We ran r2SCAN+D3(BJ) on ZrSe₃ (zirconium triselenide) (space group P2₁/m, monoclinic) (ε_[010] = +1%, uniaxial) (remark: without LO-TO splitting) and found that its highest phonon wavenumber at q = 0 (without LO–TO splitting) is 303 cm⁻¹. Experiment gives unstrained ZrSe3 (monoclinic quasi-1D ZrSe3, P21/m) a highest zone-centre phonon of 302 cm⁻¹ (300 K, Raman scattering).
When CaAgZnSi2 (space group I-4m2) (+3% biaxial strain in the (001) plane) is calculated with DFT-LDA (remark: without LO-TO splitting), the highest phonon wavenumber at q = 0 (without LO–TO splitting) is 466 cm⁻¹.
We ran GGA-PBEsol on B8 barium monoxide (ε_[11̄00] = +2.4%, uniaxial) (remark: without LO-TO splitting) and found that its highest phonon wavenumber at q = 0 (without LO–TO splitting) is 425 cm⁻¹. When unstrained BaO (Fm-3m) is measured, the highest zone-centre phonon is 146 cm⁻¹ (infrared TO mode).
We ran PET-MAD-S 1.6 (machine-learned potential) on InGaCdO₄ (space group R3m, rhombohedral) (constrained to the InGaZnO₄ lattice) (remark: without LO-TO splitting) and found that its highest phonon wavenumber at q = 0 (without LO–TO splitting) is 733 cm⁻¹.
When LaPbO₂Br (space group I4mm, tetragonal) (biaxially strained by -1% in the (001) plane) is calculated with r²SCAN (remark: without LO-TO splitting), the highest phonon wavenumber at q = 0 (without LO–TO splitting) is 442 cm⁻¹.
We ran r²SCAN on K2Li4LaAcAs4 (space group C2/m) (+1% biaxial strain in the (001) plane) (remark: without LO-TO splitting) and found that its highest phonon wavenumber at q = 0 (without LO–TO splitting) is 382 cm⁻¹.
We ran DFT-LDA on AgInCl4 (space group I-4) (at 1.5 GPa) (remark: without LO-TO splitting) and found that its highest phonon wavenumber at q = 0 (without LO–TO splitting) is 321 cm⁻¹.
We ran r2SCAN+rVV10 on rhombohedral graphite (C) (space group R-3m) (+3.38% shear strain between [1-100] and [11-20]) (remark: without LO-TO splitting) and found that its highest phonon wavenumber at q = 0 (without LO–TO splitting) is 1615 cm⁻¹. As measured, unstrained C (diamond, Fd-3m) has a highest zone-centre phonon of 1332 cm⁻¹ (single crystal, Raman).
We ran GGA-PBEsol on MgZnO2 (space group P-6m2) (+1.6% uniaxial strain along [1-100]) (remark: without LO-TO splitting) and found that its highest phonon wavenumber at q = 0 (without LO–TO splitting) is 503 cm⁻¹.
When InAl₃N₃As (space group R3m, rhombohedral) (+1.5% equibiaxial strain in (0001), other strain components zero) is calculated with r²SCAN (remark: doubtful: the k-mesh, or the interpolation on it, may be too coarse; without LO-TO splitting), the highest phonon wavenumber at q = 0 (without LO–TO splitting) is 710 cm⁻¹.
When HfZrCN (space group P4/mmm, tetragonal) is calculated with PET-OMAD-S (machine-learned potential) (remark: without LO-TO splitting), the highest phonon wavenumber at q = 0 (without LO–TO splitting) is 571 cm⁻¹.
We ran r²SCAN on CdGa₄Bi₄Te (space group R3m, rhombohedral) (remark: without LO-TO splitting) and found that its highest phonon wavenumber at q = 0 (without LO–TO splitting) is 192 cm⁻¹.